First-principles data

[PBE] HgZnC₂O₆ (R3̄), Bi_Hg center, 1 out of 4: computed largest eigenvalue gap in the neighborhood of the Fermi level = 1.669 eV, computed gap between the highest occupied and lowest unoccupied levels = 0.000 eV
[r²SCAN] Ge2Sc2Te5 (P-3m1): computed largest eigenvalue gap in the neighborhood of the Fermi level = 0.806 eV, computed gap between the highest occupied and lowest unoccupied levels = 0.806 eV
[LDA] MgSn₂GeO₄ (Pm), neutral v_Sn center (site 1 of 2), 32-atom simulation cell: computed largest eigenvalue gap in the neighborhood of the Fermi level = 0.466 eV, computed gap between the highest occupied and lowest unoccupied levels = 0.066 eV
[HSE06] B4 MgSe: computed largest eigenvalue gap in the neighborhood of the Fermi level = 3.712 eV, computed gap between the highest occupied and lowest unoccupied levels = 3.712 eV [observed: MgSe (zincblende, F-43m): band gap 4.0 eV]
[r²SCAN+D3(BJ)] GaS (R-3m), Ge substituting for Ga, under +2.4% of biaxial strain in the (0001) plane, 1 in 14 (remark: doubtful): computed largest eigenvalue gap in the neighborhood of the Fermi level = 0.836 eV [observed: GaS (3-layer polytype, R-3m): band gap 2.55 eV (film, room-temperature photoluminescence)]
[PBE] barium lead tin oxide (BaPbSn₂O₆) (I4̄2m), Sc_Sn center, 1 out of 6 (remark: doubtful: the moment doesn't fit the electron count, so bands are partly filled on this k-mesh): computed largest eigenvalue gap in the neighborhood of the Fermi level = 1.698 eV, computed gap between the highest occupied and lowest unoccupied levels = 0.000 eV
[PBE] Mg2Zn3O5 (C2/m), Cl substituting for O (site 1 of 3), 1 in 15: computed largest eigenvalue gap in the neighborhood of the Fermi level = 1.438 eV, computed gap between the highest occupied and lowest unoccupied levels = 0.000 eV [observed: Zn0.6Mg0.4O (alloy, wurtzite, P63mc): optical gap 4.35 eV (film, 298 K, approximate, excitonic absorption edge, barrier layers, optical transmittance)]
[PBE0] hexagonal CdTe, neutral v_Te center, 36-atom simulation cell: computed largest eigenvalue gap in the neighborhood of the Fermi level = 2.429 eV, computed gap between the highest occupied and lowest unoccupied levels = 2.429 eV [observed: CdTe (P63mc): band gap 1.47 eV (film, UV-Vis absorption)]
[PBE+D3(BJ)] Hf3ZrS8 (C2/m): computed largest eigenvalue gap in the neighborhood of the Fermi level = 0.769 eV, computed gap between the highest occupied and lowest unoccupied levels = 0.769 eV
[PBE] NaLi3C4 (Pmm2): computed largest eigenvalue gap in the neighborhood of the Fermi level = 3.317 eV, computed gap between the highest occupied and lowest unoccupied levels = 3.317 eV
[HSE03] tin nitride (Sn₃N₄) (P31c): computed largest eigenvalue gap in the neighborhood of the Fermi level = 1.326 eV, computed gap between the highest occupied and lowest unoccupied levels = 1.326 eV [observed: Sn3N4 (γ, spinel, Fd-3m): band gap 1.55 eV]
[HSE06@PBE] RbMgBO3 (P63/mmc), Ge substituting for B, 1 in 6: computed largest eigenvalue gap in the neighborhood of the Fermi level = 2.540 eV, computed gap between the highest occupied and lowest unoccupied levels = 2.089 eV, total magnetization of the cell = 1 μB, largest on-site spin moment = 0.194 μB